Measurements on Mo (Im-3m) find a volume of 15.59 Å³/atom (diffraction). According to PBEsol, Mo has a volume of 15.4 Å³ per atom. At the optB88-vdW level, ZnSnS₂ (P-6m2) shows a volume of 27.5 Å³ per atom. According to rVV10, MoSnTe4 (P3m1) has a volume of 29.9 Å³ per atom. At the PBE level, Al₂Hf₃Ba₃P₂ (P-4m2) shows a volume of 35.1 Å³ per atom.